First-principles data

Q: What does r2SCAN give for TaNi2Te2 (001) (space group Pnma, #62) (no spin)?
A: The work function Φ is 4.43 eV.

Task: estimate the PBEsol result for Y2NiSi3 (space group Fddd, #70).
Answer: atomic volume 18.0 Å^3/atom

Task: estimate the r2SCAN+D4 result for HfTiTe (001) (space group P4/nmm, #129).
Answer: surface energy σ 0.17 J/m2

Q: What does r2SCAN give for AgGaSi3H2Cl3 (space group C2/m, #12)?
A: The enthalpy of formation is -0.48 eV per atom.

Task: estimate the HSE06 with spin-orbit coupling result for BiAuO2 (space group Pnma, #62).
Answer: minimum direct gap minus fundamental gap from HSE06 with spin-orbit coupling 0.61 eV and HSE06 energy gap without minus with spin-orbit interaction 0.27 eV

Experimentally, the (111) surface of TiPt3 (Pm-3m) has a work function of 5.02 eV (single crystal, (111) face, ultraviolet photoelectron spectroscopy).
Task: estimate the r2SCAN result for Cu3Au-type TiPt3 (111).
Answer: work function Φ 5.25 eV

Q: What does r2SCAN+rVV10 give for CsSc2Se4 (space group R-3m)?
A: The shear modulus is 14 GPa and the Young's modulus E is 36 GPa.

Q: What does r2SCAN give for RbNdO2 (space group R-3m)?
A: The K_0 is 77 GPa.

Task: estimate the r2SCANh result for KNaGe2O5 (space group P2_1/c, #14).
Answer: net magnetization 0.00 μ_B/atom

Task: estimate the r2SCAN+rVV10 result for the (211) surface of MgRh3Be (space group Pm-3m).
Answer: surface energy σ 1.42 J/m2

Task: estimate the r2SCAN result for TiFeOsSi (space group F-43m, #216).
Answer: atomic volume 12.5 Å^3/atom

Q: What does r2SCAN give for HgTi2S4 (space group P2/m, #10)?
A: The net magnetization is 0.00 μ_B/atom.